- HfTiSi2 (Pmc2_1), Mn_{Ti}, 1 in 8: GGA-PBE density of states within about 0.4 eV of the Fermi level 0.408 states/eV per atom, spin polarisation near the Fermi level 7.68 %, net spin moment of the cell 2.916 μB, largest spin moment on one atom 2.904 μB
- Pt2Al3 (P-3m1): AM05 density of states within about 0.4 eV of the Fermi level 0.189 states/eV per atom
- MoGeSi (I4mm), (110) slab, 7.0 Å film: GGA-PBE work function 4.2 eV
- GeBi2Te4 (R-3m), sheet, 2 layers: DFT-LDA computed smallest direct gap 0.639 eV; vs experiment: bulk GeBi2Te4 (R-3m): band gap 0.2 eV (0 K)
- BiRuO3 (R3c), Cd_{Bi}, 1 in 6: GGA-PBE density of states within about 0.4 eV of the Fermi level 0.619 states/eV per atom
- Ba2OTe (C2/m), under +0.75% of biaxial strain in the (11-20) plane (on the ordered crystal's own axes): HSE computed widest gap near the Fermi level 1.732 eV, computed gap between filled and empty levels 1.732 eV; vs experiment: unstrained Ba2OTe (P4/nmm): optical gap 3.0 eV (approximate value)
- MgCdTe2 (P3m1): DFT-LDA lattice constant a 4.528 Å, lattice constant c 7.393 Å, density 4.956 g/cm³, mean distance to the nearest neighbour 2.768 Å, shortest distance between two atoms 2.759 Å
- rutile (TiO2), (110) slab, 6.5 Å film: PW91 ionization energy 7.5 eV; vs experiment: ionisation energy 8.2 eV ((110) face)
- Al3InN4 (Pm-3m), neutral N vacancy (next to 6 Al), 32-atom cell: HSE (remark: doubtful) net spin moment of the cell 0.500 μB, largest spin moment on one atom 0.019 μB
- Mo2VS4Se2 (Cm), sheet, 2 layers: r²SCAN density of states within about 0.2 eV of the Fermi level 0.221 states/eV per atom, spin polarisation near the Fermi level -38.37 %, largest spin moment on one atom 0.739 μB
- MgZn4S5 (R3m): GGA-PBE lattice constant a 3.877 Å, lattice constant c 47.67 Å, density 3.581 g/cm³, mean distance to the nearest neighbour 2.364 Å, shortest distance between two atoms 2.354 Å
- Mo2S3Se (C2/m), sheet, 1 layer: HSE06@PBE (remark: doubtful) electron affinity 3.4 eV